Simulation summary

1. Na2Ca2C3O9 (space group Amm2, no. 38), Ge incorporated on the C sublattice (Ge_C) (site 1 of 2), substituted fraction x = 1/6: DFT (LDA) calculated widest gap near the Fermi level 3.192 eV, calculated gap between filled and empty levels 3.192 eV [experiment: undoped Na2Ca2C3O9 (Amm2): optical gap 6.05 eV (powder, UV cutoff edge in diffuse reflectance)]
2. LuNi (space group Pnma, no. 62): DFT-r2SCAN formation energy -0.47 eV/atom [experiment: formation enthalpy -95 kJ/mol (give or take 0.023, by high-temperature direct synthesis calorimetry)]
3. (11-20)-oriented ilmenite NiTiO3 surface (space group R-3, no. 148), 10.0 Å thin film: PBEsol+DMFT (remark: not the ground state) calculated band gap 2.88 eV
4. (1 1 0)-oriented CaLa5 surface (space group P4/mmm, no. 123), 5.1 Å thin film: HSEsol density of states within about 0.2 eV of the Fermi level 1.168 states/eV per atom
5. In2S3 (space group Fddd, no. 70), neutral In vacancy (V_In) (site 2 of 2), cell size N_atoms = 40: DFT-HSE06 calculated widest gap near the Fermi level 1.706 eV, calculated gap between filled and empty levels 0.000 eV [experiment: undoped In2S3 (I41/amd): band gap 2.1 eV]
6. ordered KInI0.5Br2.5 (space group P1, no. 1): DFT (LDA) hole mass (harmonic mean over directions) 0.972 m_e
7. ordered Ba0.5Ca0.5F (space group R-3m, no. 166): DFT-PBEsol volume 25.5 Å³/atom
8. Pd3AuCu4Sn4 (space group I4mm, no. 107): DFT (LDA) (remark: doubtful: it includes the strain energy of another functional's geometry) formation energy -0.20 eV/atom
9. C15 Mg2Th, neutral B interstitial (B_i), 24-atom simulation cell, Mg-rich chemical potentials: r2SCAN+SOC (remark: doubtful: it includes the strain energy of another functional's geometry) formation energy 1.10 eV
10. (0 1 0)-oriented Ta3W2Mo3 surface (space group Immm, no. 71), 4.5 Å thin film: DFT-HSE06 calculated band gap 0.00 eV
11. V9Se8 (space group P1, no. 1): DFT-PBEsol formation energy -0.73 eV/atom
12. Ni2In3 (space group P-3m1, no. 164), Au incorporated on the Ni sublattice (Au_Ni), substituted fraction x = 1/12: DFT-r2SCAN substitution energy 0.17 eV